Computed values

| crystal | space group | case | method | remark | result | lab value |
|---|---|---|---|---|---|---|
| palladinite (PdO) | - | - | HSE06 | - | computed band gap 0.89 eV | optical gap = 0.6 eV (298 K, diffuse reflectance) |
| hexagonal Kr | P6_3/mmc | at a pressure of 3 GPa | HSE06+D3 | - | lowest optical phonon at the zone centre (negative if imaginary) 40.02 cm⁻¹ | - |
| rock-salt TiC | Fm-3m | -0.75% uniaxial strain along [001] | HSE06 | - | density of states within about 0.2 eV of the Fermi level 0.096 states/eV per atom; energy relative to the unstrained cell 0.850 meV/atom; uniaxial stress, positive in tension -3.815 GPa | - |
| Mg5Sc3 | I4/mmm | - | PBEsol | - | density of states within about 0.2 eV of the Fermi level 0.916 states/eV per atom; shear modulus (Hill average) 27.24 GPa; Young's modulus (Hill average) 68.74 GPa; elastic constant C11 102.7 GPa; elastic constant C12 -2.11 GPa; elastic constant C13 42.93 GPa | - |
| cubic MgZn7Ge4 | P-43m | - | WC | - | formation energy 0.05 eV/atom | - |
| SrLaZnIn | F-43m | - | r2SCAN | - | density 5.576 g/cm³; mean distance to the nearest neighbour 3.401 Å; lattice constant a 7.854 Å; mean distance from the Sr site to its 8 nearest neighbours 3.401 Å | - |
| trigonal LiSnAs | P3m1 | - | rev-vdW-DF2 | - | volume 24.0 Å³/atom | - |
| Cu2Ga2Al | P-3m1 | - | r2SCAN | - | density 6.609 g/cm³; mean distance to the nearest neighbour 2.463 Å; lattice constant a 4.139 Å; lattice constant c 4.971 Å; mean distance from the Cu site to its 11 nearest neighbours 2.613 Å | - |
| tetragonal ZrTiSi | I4/mmm | - | WC | doubtful: it includes the strain energy of another functional's geometry | energy relative to the P-62m structure 24.91 meV/atom | - |
| A15 Cr3Si | - | - | HSE06 | without LO-TO splitting | highest zone-center phonon 440 cm-1 | - |
| orthorhombic InAl3P2Sb2 | Amm2 | - | HSE06 | - | formation energy -0.37 eV/atom | - |
| rhombohedral GaBP2 | R3m | - | r²SCAN+D4 | - | formation energy -0.24 eV/atom | - |
| monoclinic Cs4HCl2Br | P2/m | - | r2SCAN | without LO-TO splitting | highest zone-center phonon 419 cm-1 | - |
| MgZnO2 | Pmmn | - | r2SCAN | - | longest distance from O to its first shell of neighbours 2.153 Å | - |
| tetragonal NiTa | P4/nmm | - | HSE06 | - | formation energy -0.26 eV/atom | - |
| fct CoPt | - | - | PET-OMat-S (machine-learned potential) | - | volume 13.4 Å³/atom | volume = 13.34 Å³/atom (diffraction) |